compound; symmetry; system; functional; remark; result; measured
MoN3TaW; P-6m2, no. 187; -; DFT (PBEsol); -; D(E) averaged from about 0.4 eV below to about 0.4 eV above E_F 0.435 states/eV per atom; -
antifluorite Na2S; Fm-3m; -; HSE03; -; calculated direct band gap 3.333 eV; -
Mn2HgTe3; I-4m2; -; PET-OMat-S (machine-learned potential); not the ground state; "stiffness matrix element C44 17.36 GPa; Poisson's ratio (Hill) 0.332; polycrystalline longitudinal elastic wave velocity v_l 2.915 km s⁻¹; transverse sound velocity v_t of the polycrystalline aggregate 1.463 km s⁻¹; Debye temperature derived from elastic moduli 151.5 K"; -
MnNbS4; Amm2; +2.4% biaxial strain in the (100) plane; DFT (PBE); -; largest atomic spin magnetic moment 2.985 μB; -
Cd3SSeTe; P3m1, no. 156; -; revPBE+D3; -; average volume per atom 28.7 Å^3/atom; -
H2O6TeZr; R-3, no. 148; -; DFT (PBE); -; formation energy from the elements -1.46 eV atom⁻¹; -
BiNaSe2; R-3m, no. 166; -; DFT (r2SCAN); -; calculated direct band gap 1.616 eV; -
Se4TiZr; P-4m2, no. 115; -; DFT (PBEsol); -; D(E) averaged from about 0.2 eV below to about 0.2 eV above E_F 0.131 states/eV per atom; -
Ti2CO2; I-4m2; -; GW (G0W0 from PBE); -; calculated direct band gap 1.762 eV; -
wurtzite aluminium arsenide; P63mc, no. 186; -; DFT (LDA); -; average volume per atom 22.5 Å^3/atom; AlAs (F-43m): volume 22.67 Å³/atom (diffraction)
AlGa2P3; Cmc21, no. 36; +2.4% biaxial strain in the (100) plane, other dimensions held; PET-OMat-S (machine-learned potential); -; "E_strain 13.72 meV per atom; direction-averaged in-plane stress σ_ip (positive for tension) 4.160 GPa"; -
ScZnAlO4; R3m; -; revTPSS; doubtful: it includes the strain energy of another functional's geometry; formation energy from the elements -2.75 eV atom⁻¹; -